At the r²SCAN+D3(BJ) level, CdSnO<sub>2</sub> in P4mm shows a density of 6.542 g/cm3, an average distance from each atom to its closest neighbor of 2.186 Å, a length of lattice vector a of 3.887 Å, a c-axis length of 4.421 Å and an average distance from the Cd site to its 4 nearest neighbors of 2.233 Å.
At the PBE+D3(BJ) level, Ga<sub>7</sub>AlAs<sub>8</sub> in Cm (remark: doubtful: the gap is so narrow that the bands may be inverted) shows a harmonic average of the effective mass of holes over crystal directions of 0.049 m_0.
According to GGA-PBEsol, Sn<sub>3</sub>SiO<sub>8</sub> in P2 (+3% [100] uniaxial strain, lateral dimensions fixed) has an effective mass of electrons of 0.19 m_0.
At the PBE+U level, K<sub>2</sub>MnV<sub>2</sub>O<sub>7</sub> in P-42<sub>1</sub>m shows a cell volume per atom of 18.1 Å^3/atom.
According to GGA-PBE, BeSO4 in I-4 has an effective mass of electrons of 0.62 m_0.
According to GGA-PBE, HfTaMoC<sub>3</sub> in C2/c (+1% strain applied along the [010] axis) has a cell volume per atom of 11.4 Å^3/atom.
According to LDA, VZrC<sub>2</sub> in P4/mmm has a ΔH<sub>f</sub> of -0.55 eV atom⁻¹.
As measured, CdAl2O4 (Fd-3m) has a formation enthalpy of -1917 kJ/mol, or -2.838 eV/atom (298 K, Kubaschewski's thermochemical tables). According to r²SCAN, spinel cadmium aluminum oxide (remark: doubtful: it includes the strain energy of another functional's geometry) has a ΔH<sub>f</sub> of -2.73 eV atom⁻¹.